First-principles data

| formula | space group | case | measured | theory | result |
|---|---|---|---|---|---|
| WNi2Ag | P4/mmm | - | - | HSE12+SOC | density of states N(E) averaged over approximately EF ± 0.2 eV 0.335 states/eV per atom; average band velocity magnitude at EF 6.749 10⁵ m/s |
| CaAg5Si | P4/mmm | - | - | optB88-vdW | density of states N(E) averaged over approximately EF ± 0.2 eV 0.332 states/eV per atom |
| Ti4Ru3Al | P4/mmm | - | - | DFT (LDA) | density of states N(E) averaged over approximately EF ± 0.2 eV 0.639 states/eV per atom |
| SrLa2Hg3 | P4/mmm | +3% shear strain between [100] and [001] | - | r²SCAN+SOC | density of states N(E) averaged over approximately EF ± 0.2 eV 0.913 states/eV per atom; E(ε) − E(0) 1.928 meV/atom; τ_shear 0.693 GPa |
| Lu2SiSe | R-3m | - | - | optB88-vdW | density of states N(E) averaged over approximately EF ± 0.2 eV 0.208 states/eV per atom; average band velocity magnitude at EF 5.171 10⁵ m/s |
| Ru4NiPdAl4 | Amm2 | -0.5% uniaxial strain along [001] | - | DFT-HSE06 | density of states N(E) averaged over approximately EF ± 0.2 eV 0.678 states/eV per atom; E(ε) − E(0) 0.224 meV/atom; uniaxial stress (tension positive) -1.021 GPa |
| HfTi2Se6 | R-3 | - | - | r²SCAN+D3(BJ)-ATM | density of states N(E) averaged over approximately EF ± 0.2 eV 0.113 states/eV per atom |
| ZrRu4Al3 | P4/mmm | - | - | DFT-HSE06 | density of states N(E) averaged over approximately EF ± 0.2 eV 0.481 states/eV per atom; isotropic shear modulus μ (Hill approximation) 107.4 GPa; modulus of elasticity (Hill average) 276.0 GPa; elastic constant C11 350.9 GPa; elastic constant C12 147.6 GPa; elastic constant C13 135.6 GPa |
| AgCuSn2 | P4/mmm | - | - | SCAN+rVV10 | density of states N(E) averaged over approximately EF ± 0.2 eV 0.306 states/eV per atom; average band velocity magnitude at EF 10.25 10⁵ m/s |
| LaTaNbIr2 | I-4m2 | - | - | M11-L | density of states N(E) averaged over approximately EF ± 0.2 eV 0.655 states/eV per atom |
| La2PdSn3 | Cm | - | - | AM05 | density of states N(E) averaged over approximately EF ± 0.2 eV 0.629 states/eV per atom |
| Sr2Ir2AlSi | P4mm | -1.5% biaxial strain in the (001) plane | - | DFT-HSE06 | density of states N(E) averaged over approximately EF ± 0.2 eV 0.511 states/eV per atom |
| Ga2NSb | Pmc21 | - | - | LDA+SOC | density of states N(E) averaged over approximately EF ± 0.2 eV 0.186 states/eV per atom |
| Ru2AlSi | Fm-3m | - | - | mTASK | density of states N(E) averaged over approximately EF ± 0.2 eV 0.359 states/eV per atom; average band velocity magnitude at EF 7.283 10⁵ m/s |
| Ca3MgCu2 | P4/mmm | - | - | DFT-PBEsol | density of states N(E) averaged over approximately EF ± 0.2 eV 0.823 states/eV per atom |
| CaFeO3 | Pm-3m | lattice fixed to that of BaFeO3 | CaFeO3 (Pnma): ordered moment = 3.5 μB (for Fe, the larger of two Fe moments, in a spiral model, at 15 K, by neutron diffraction, on a powder) | r²SCAN+rVV10 | density of states N(E) averaged over approximately EF ± 0.2 eV 0.120 states/eV per atom; near-EF spin polarization 72.22 %; maximum atom-resolved spin moment 3.448 Bohr magnetons |